Computed values

Calculations on half-Heusler ScPdSb [F-43m] with DFT-HSE06 yield a calculated minimum direct energy gap of 1.42 eV.
With DFT-HSE06, we obtain for Cu2 Rb1 S4 Ta1 [Ama2] a calculated minimum direct energy gap of 3.14 eV.
Calculations on SrGa2O4 [Fd-3m] with DFT-HSE06 yield a calculated minimum direct energy gap of 4.10 eV, a density of 5.52 g/cm³ and an E_compound − E_competing phases of 238 meV per atom.
Calculations on Au2 S1 [Pn-3m] with DFT-HSE06 yield a calculated minimum direct energy gap of 2.97 eV and a density of 9.47 g/cm³. Experimentally, it has a density of 11 g/cm³ (cubic, 298 K).
Calculations on Cl5 K1 Sn2 [I4/mcm] with DFT-HSE06 yield a calculated minimum direct energy gap of 3.84 eV.
With DFT-HSE06, we obtain for As3 Be4 Cu1 [Ibca] a calculated minimum direct energy gap of 1.47 eV.
With DFT-r2SCAN, we obtain for Ba1 O1 Sb2 Sr3 [I4mm] a calculated minimum direct energy gap of 1.15 eV.
With DFT-HSE06, we obtain for Cl2 F1 Sb1 [P-1] a calculated minimum direct energy gap of 5.05 eV.
Calculations on stibiotantalite (TaSbO4) with DFT-HSE06 yield a calculated minimum direct energy gap of 4.21 eV. Experimentally, it has a band gap of 3.7 eV (powder, diffuse reflectance).
Calculations on CaCdGe2O6 [R3] with DFT-HSE06 yield a calculated minimum direct energy gap of 4.28 eV.
Calculations on Br1 Cl2 Cs1 Li2 [Immm] with DFT-HSE06 yield a calculated minimum direct energy gap of 6.37 eV.
With DFT-HSE06, we obtain for C1 F1 K1 O3 Sr1 [P-6m2] a calculated minimum direct energy gap of 5.91 eV. When it is measured, the optical gap is 6.36 eV (single crystal, UV transmission cut-off wavelength).
With DFT-HSE06, we obtain for 1T-HfS2 [P-3m1] a calculated minimum direct energy gap of 2.78 eV.
Calculations on CsCaCoH6 [F-43m] with DFT-r2SCAN yield a calculated minimum direct energy gap of 2.34 eV.
With r2SCAN+rVV10, we obtain for Ba1 I2 [P-3m1] a calculated minimum direct energy gap of 4.41 eV.
With DFT-HSE06, we obtain for Zn6SiO8 [I-42m] a calculated minimum direct energy gap of 3.36 eV, a density of 5.02 g/cm³ and an E_compound − E_competing phases of 36 meV per atom.